First-principles data

Heusler MnNi2Sb (space group Fm-3m) / r²SCAN / incompressibility 149 GPa
Zn12InHfTi4O7N11 (space group Pc) / r²SCAN / density ρ 5.75 g/cc / decomposition energy (negative if stable) 36 meV atom⁻¹ / crystal binding energy relative to isolated atoms 4.49 eV per atom
K3Na(TeO3)2 (space group P-3) / r2SCAN+rVV10 / total magnetic moment per atom 0.00 μB/atom
CaGe2Ni4 (space group I4/mcm) / r²SCAN / atomic volume 14.1 Å^3/atom
TeTh3 (space group Pbcm) / GGA-PBEsol / incompressibility 64 GPa
Na8Sb4Ti (space group Fd-3m) / r2SCANh / total magnetic moment per atom 0.00 μB/atom
(0001)-oriented AgLuS2 surface (space group R-3m) / r²SCAN / specific surface energy 0.41 J/m²
alpha-NaFeO2-type BiKS2 / r2SCAN+rVV10 / atomic volume 26.8 Å^3/atom [experiment: volume 27.18 Å³/atom (293 K, diffraction)]
HfTl (space group Cmcm) / GGA-PBEsol / total magnetic moment per atom 0.00 μB/atom
(131)-oriented O4Sc2Y surface (space group Cmcm) / r²SCAN / specific surface energy 1.29 J/m²
N6Th5 (space group Cmcm) / r²SCAN / atomic volume 17.2 Å^3/atom
BiCsNaS2 (space group Pc) / r2SCAN+rVV10 / formation enthalpy -0.96 eV per atom